r2SCAN run on ZrMn2 [P63/mmc], (21-30) surface finished: workfunction = 3.8 eV
HSE06 run on Ag2MgGeSe4 [No. 82] finished: calculated energy gap = 1.6 eV
HSE06 run on InB3O6 [No. 72] finished: net magnetization = 0.0 μ_B/atom
r2SCAN run on Zr24RuW7N48 [No. 8] (remark: the magnetic order is undecided) finished: maximum on-site magnetic moment = 0.74 μ_B, magnetization = 0.02 T, magnetic energy difference ΔE = E_other − E_FM (lowest-energy other order) = -1 meV per magnetic atom
r2SCAN+rVV10 run on RbScBr3 [No. 194] finished: degree of elongation of the equilibrium particle shape = 2.58, Wulff shape flatness = 1, Wulff area ratio A_{hkl}/A_total for the dominant form = 74 %, Wulff-averaged surface energy = 0.22 J/m2, formation energy of a 5-nanometer particle = -1.822 eV/atom, ECS sphericity = 0.83
r2SCAN run on Cr2P5O16 [No. 13] finished: ΔE_f = -2.3 eV/atom
r2SCAN run on Ni3Zn22 [No. 12] finished: OH adsorption energy (r2SCAN) = -0.59 eV, energy of chlorine adsorption with the regularized-restored SCAN (r²SCAN) functional = -1.27 eV, difference in adsorption energy (Cl minus OH) at the r2SCAN level = -0.679 eV
r2SCAN+rVV10 run on PbZr4S8 [No. 166] finished: bulk modulus B_0 = 46 GPa
HSE06 run on scheelite-type KRuO4 finished: maximum on-site magnetic moment = 0.38 μ_B, magnetization = 0.00 T, magnetic energy difference ΔE = E_other − E_FM (lowest-energy other order) = -5 meV per magnetic atom [observed: ordered moment = 0.57 μB (for Ru, 3.5 K, neutron powder diffraction)]
r2SCAN run on (10-2)-oriented Ag8GaAl2 surface [No. 11] finished: workfunction = 4.4 eV
r2SCAN run on CeRhAl [No. 62], neutral v_Al defect, Al-rich finished: formation enthalpy = 2.3 eV
PBEsol run on Ba3Zn2Ga [No. 15] finished: theoretical density = 5.20 g/cc, E_hull (compound itself excluded from the hull) = 12 meV atom⁻¹, electronic DOS g(E_F) = 0.69 per eV per atom